DFT results

pyrite-type NiSe2 (space group Pa-3) by optB86b-vdW -> average volume per atom 17.1 Å³/atom [experiment: volume 17.67 Å³/atom (diffraction)]